Formula & Symmetry & Case & Method & Remark & Result & experiment \\
\hline
In$_{4}$BiP$_{3}$ & P$\bar{4}$3m, #215 & - & DFT (r2SCAN) & - & polycrystalline shear wave velocity 2.232 km/s; elastic Debye temperature θ$_{D}$ 242.5 K & - \\
Mg$_{3}$ZnO$_{4}$ & Pm$\bar{3}$m, #221 & - & PET-MAD-S 1.6 (machine-learned potential) & - & volume 9.4 Å³ per atom & - \\
Hf$_{3}$TaN$_{4}$ & P$\bar{6}$m2, #187 & - & DFT (r2SCAN) & - & volume 11.3 Å³ per atom & - \\
Sr$_{4}$Ir$_{4}$CdInSi$_{2}$ & I4mm, #107 & - & hybrid DFT (HSE06) & - & density of states within about 0.4 eV of the Fermi energy 0.327 states/eV per atom; highest Γ-point phonon frequency of the simulation cell 394.9 cm^-1; ΔH$_{mix}$ relative to Sr$_{2}$Ir$_{2}$InSi (P4mm) and Sr$_{2}$Ir$_{2}$CdSi (P4mm) 2.452 meV per atom & - \\
Cu$_{2}$In & Cmcm, #63 & at 2 GPa & HISS & - & volume 14.8 Å³ per atom & - \\
Ge$_{11}$Sn$_{5}$ & P3m1, #156 & - & DFT-PBEsol & - & volume 26.4 Å³ per atom & - \\
YAuOSe & P4/nmm, #129 & - & DFT (r2SCAN) & - & E$_{form}$ -2.04 eV atom⁻¹ & - \\
YTlSe$_{3}$ & R3m, #160 & - & MACE-MPA-0+D3(BJ) (machine-learned potential) & - & G$_{Hill}$ 13.74 GPa; Hill Young's modulus E$_{H}$ 36.71 GPa; elastic stiffness constant C$_{11}$ 62.01 GPa; elastic stiffness constant C$_{12}$ 29.02 GPa; elastic stiffness constant C$_{13}$ 24.81 GPa; elastic stiffness constant C$_{33}$ 56.23 GPa & - \\
CaBi$_{2}$O$_{6}$ & P$\bar{3}$1m, #162 & -0.5% biaxial strain parallel to (0001) & MACE-MPA-0 (machine-learned potential) & - & volume 15.3 Å³ per atom & - \\
YPt$_{6}$B$_{2}$ & P6/mmm, #191 & - & DFT (r2SCAN) & - & bulk resistivity at room temperature 8.2 μΩ cm & - \\
RbKGaF5 & Pmmm & - & hybrid DFT (HSE06) & - & theoretical direct band gap 7.999 eV & - \\
lutetium tantalate & Cmc2$_{1}$, #36 & - & MACE-MPA-0+D3(BJ) (machine-learned potential) & - & volume 13.1 Å³ per atom & LuTaO4 (P2/c): volume = 11.92 Å³/atom (diffraction) \\
silver indium sulfide & Pmn2$_{1}$, #31 & - & DFT-PBEsol & - & E$_{form}$ -0.37 eV atom⁻¹ & - \\
WMo3 & Immm & - & rev-vdW-DF2 & - & theoretical energy band gap 0.00 eV & - \\
Sr$_{2}$CuO$_{2}$Cl & R$\bar{3}$m, #166 & - & r²SCANh & - & theoretical direct band gap 3.882 eV & - \\
Cs3La3S3Te2Se & Cm & - & SevenNet-0 (machine-learned potential) & - & lowest zone-centre optic mode frequency (negative when imaginary) 31.89 cm^-1 & - \\
SrAg$_{2}$PbS$_{4}$ & I$\bar{4}$2m, #121 & - & DFT-PBEsol & without LO-TO splitting & highest phonon wavenumber at q = 0 (without LO–TO splitting) 317 cm^-1 & - \\
NaZnAsO4 & I-4 & - & PBEsol+D3(BJ) & doubtful & hole eff. mass (directional harmonic avg.) 2.997 m0 & - \\
InGa$_{2}$P$_{3}$ & I$\bar{4}$m2, #119 & +1.2% biaxial strain parallel to (001) & DFT (r2SCAN) & - & lowest zone-centre optic mode frequency (negative when imaginary) 73.61 cm^-1; κ$_{l}$,avg (300 K) 48.84 W/(m K); κ$_{lat}$ ⊥ c at room temperature 55.15 W/(m K); directionally averaged lattice thermal conductivity at room temperature without isotope scattering 50.84 W/(m K) & - \\
VAu & P4/nmm, #129 & - & DFT-PBEsol & - & density of states within about 0.2 eV of the Fermi energy 1.154 states/eV per atom; spin polarization P close to the Fermi level 10.80 %; G$_{Hill}$ 41.71 GPa; Hill Young's modulus E$_{H}$ 116.7 GPa; elastic stiffness constant C$_{11}$ 215.2 GPa; elastic stiffness constant C$_{12}$ 194.1 GPa & - \\
NaCaBN$_{2}$ & I$\bar{4}$m2, #119 & - & DFT (r2SCAN) & - & m$_{e}$* 0.51 m0 & - \\
antiperovskite tetracobalt nitride & - & +0.8% biaxial strain parallel to (001) & r²SCAN+rVV10 & - & volume 10.2 Å³ per atom & - \\
LaBiGa$_{2}$O$_{6}$ & R3, #146 & - & r²SCAN+D3(BJ)-ATM & - & m$_{e}$* 0.47 m0 & - \\
ScRhPtAu & Pmmm, #47 & - & HISS & - & volume 15.8 Å³ per atom & - \\